{"formula": "B2 PdAl", "sg": "Pm-3m", "xc": "r2SCAN", "a [Å]": 3.050, "experimental value": "a = 3.046 Å (CsCl type (B2), high-temperature form, X-ray diffraction)"}
{"formula": "MgS", "sg": "F-43m", "xc": "optB86b-vdW", "a [Å]": 5.670, "experimental value": "a = 5.62 Å (zincblende)"}
{"formula": "Sn3MgCs2Se8", "sg": "P212121", "xc": "PBE", "a [Å]": 8.077, "b-axis lattice constant [Å]": 13.806, "lattice parameter c [Å]": 18.815, "experimental value": "a = 7.905, b = 12.766, c = 18.474 Å (293 K, diffraction, on the paper's own axes)"}
{"formula": "Pd3Gd", "sg": "Pm-3m", "xc": "BEEF-vdW", "a [Å]": 4.189, "experimental value": "a = 4.085 Å (304 K, X-ray diffraction)"}
{"formula": "half-Heusler NiTiSb", "xc": "vdW-DF-cx", "a [Å]": 5.886, "experimental value": "a = 5.878 Å (diffraction)"}
{"formula": "α-SeO2", "xc": "rVV10", "a [Å]": 8.378, "lattice parameter c [Å]": 5.186, "experimental value": "a = 8.37, c = 5.061 Å (C47 type)"}
{"formula": "pyrite-type RhSe2", "xc": "PBEsol", "a [Å]": 5.989, "experimental value": "a = 5.964 Å (C2)"}
{"formula": "marcasite FeTe2", "xc": "r²SCAN+D4", "a [Å]": 5.225, "b-axis lattice constant [Å]": 6.222, "lattice parameter c [Å]": 3.864, "experimental value": "a = 5.26 Å (ε, oP6, on the paper's own axes)"}